First-principles data

## Rb$_{8}$Na$_{16}$Sb$_{7}$PSe$_{32}$(100) (I-42m, tetragonal)
r2SCAN meta-GGA results
surface energy: 0.3 J/m²

## NaTaN$_{2}$ (R-3m, rhombohedral)
G0W0@r2SCAN (with r2SCAN's spin-orbit coupling added) results
computed least direct gap by G0W0 with spin-orbit coupling: 2.86 eV
computed excess of the least direct gap over the band gap by G0W0 with spin-orbit coupling: 0.61 eV

## stannite Cu$_{2}$CdGeS$_{4}$(001)
r2SCAN+rVV10 results
surface energy: 0.5 J/m²

## BaSrLuBiO$_{6}$ (P2$_{1}$, monoclinic)
r2SCAN meta-GGA results
bulk modulus: 132 GPa

## Ca$_{8}$InCr$_{7}$F$_{40}$ (P-1, triclinic)
r2SCAN+U results
remark: the magnetic order is undecided
largest atomic moment: 2.38 μB
magnetisation: 0.04 T
lead of parallel spins over the best other order: -1 meV per magnetic atom

## Y$_{7}$V$_{8}$WO$_{32}$ (I-4, tetragonal)
r2SCANh results
energy of formation: -3.1 eV per atom

## TaW$_{3}$ (Immm, orthorhombic)
r2SCAN meta-GGA results
computed band gap: 0.0 eV

## Gd$_{2}$Al$_{3}$(301) (Fdd2, orthorhombic)
r2SCAN meta-GGA results
surface energy: 1.3 J/m²

## ε-Ti$_{2}$N (P4$_{2}$/mnm, tetragonal)
DFT (PBEsol) results
volume: 12 Å³ per atom
measured: volume = 12.37 Å³/atom (diffraction)

## Sr16Y7Bi8RhO48 (P-1)
r2SCANh results
net moment: 0.0 μB per atom

## Ca$_{3}$Ni$_{4}$Ge$_{4}$(111) (I-43m, cubic), spin polarisation off
r2SCAN meta-GGA results
surface energy: 1.3 J/m²

## YHgCd$_{2}$(001) (Cmcm, orthorhombic)
r2SCAN meta-GGA results
surface energy: 0.8 J/m²

## stannite Cu$_{2}$HgSiTe$_{4}$(001)
r2SCAN meta-GGA results
surface energy: 0.3 J/m²

## zircon-type NdCrO$_{4}$
r2SCAN meta-GGA results
remark: 4f moments left out
largest atomic moment: 0.72 μB
magnetisation: 0.00 T
lead of parallel spins over the best other order: -16 meV per magnetic atom
measured: ordered moment = 0.66 μB (for Cr, 2 K, powder neutron diffraction)

## ZnIn$_{2}$GeN$_{4}$ (I-42m, tetragonal)
r2SCAN+rVV10 results
energy of formation: -0.2 eV per atom

## Hf$_{2}$Al$_{3}$C$_{4}$ (P6$_{3}$/mmc, hexagonal)
r2SCAN meta-GGA results
elongation of the equilibrium shape: 1
flatness of the equilibrium shape: 1.21
mean surface energy of the equilibrium shape: 2.10 J/m²
formation energy of a 5 nm particle: -0.409 eV per atom